Calculated properties

- EuBiW2O9 [Pnma, orthorhombic]: HSE06+D3 calculated electronic band gap 2.90 eV
- UAs2 [P4/nmm, tetragonal]: PBE0 (remark: in its own antiferromagnetic order) magnetic moment 0.00 μB/atom
- CeCo3B2 [P6/mmm, hexagonal]: vdW-DF-cx volume 10.8 A^3/atom; vs expt.: volume 11.23 Å³/atom (diffraction)
- CsSCN [Pnma, orthorhombic]: rVV10 volume 25.4 A^3/atom; vs expt.: volume 26.31 Å³/atom (diffraction)
- orthorhombic PdSe2: r2SCAN-L (remark: without LO-TO splitting) highest Γ-point phonon frequency 255 cm⁻¹; vs expt.: highest zone-centre phonon 271.5 cm⁻¹ (orthorhombic puckered pentagonal layered, 300 K, Raman)
- Magnéli phase V5O9 [P-1, triclinic]: r2SCAN crystal cohesive energy 6.16 eV atom⁻¹
- Na2ZnGe2S6 [Cc, monoclinic]: revTPSS volume 23.6 A^3/atom; vs expt.: volume 22.68 Å³/atom (293 K, diffraction)
- bowieite (Rh2S3): PBEsol formation energy per atom -0.60 eV atom⁻¹; vs expt.: formation enthalpy -0.5447 eV/atom (298 K)
- alpha-CdSO4: SCAN calculated electronic band gap 3.94 eV
- HgCl [I4/mmm]: vdW-DF-cx volume 27.1 A^3/atom; vs expt.: volume 27.35 Å³/atom (diffraction)
- Lu5Sn3 [P63/mcm]: r2SCAN0 formation energy per atom -0.80 eV atom⁻¹
- V2AlC MAX phase [P63/mmc]: r2SCAN+rVV10 C33 353 GPa, C44 161 GPa, C66 134 GPa
- hexagonal ReB2 [P63/mmc, hexagonal]: RPBE orientation-averaged shear modulus G 267 GPa, isotropic Young's modulus 630 GPa, Poisson's ratio (polycrystalline average) 0.181, C11 620 GPa, C12 151 GPa, C13 119 GPa; vs expt.: shear modulus 273 GPa (hexagonal ReB2 type, 295 K, resonant ultrasound spectroscopy), Young's modulus 642 GPa (polycrystal, 300 K, resonant ultrasound spectroscopy), Poisson's ratio 0.21 (hexagonal ReB2 type, 295 K, resonant ultrasound spectroscopy), C11 674 GPa (hexagonal ReB2 type, 295 K, resonant ultrasound spectroscopy), C12 192 GPa (hexagonal ReB2 type, 295 K, resonant ultrasound spectroscopy), C13 185 GPa (295 K, resonant ultrasound spectroscopy)
- K4Nb2S11 [Pca21]: r2SCAN+D4 formation energy per atom -1.08 eV atom⁻¹
- brannerite-type MgV2O6: PBE+D3 volume 11.4 A^3/atom; vs expt.: volume 11.28 Å³/atom (diffraction)
- FeGe(OH)6 [P1, triclinic]: PBE0 calculated electronic band gap 4.14 eV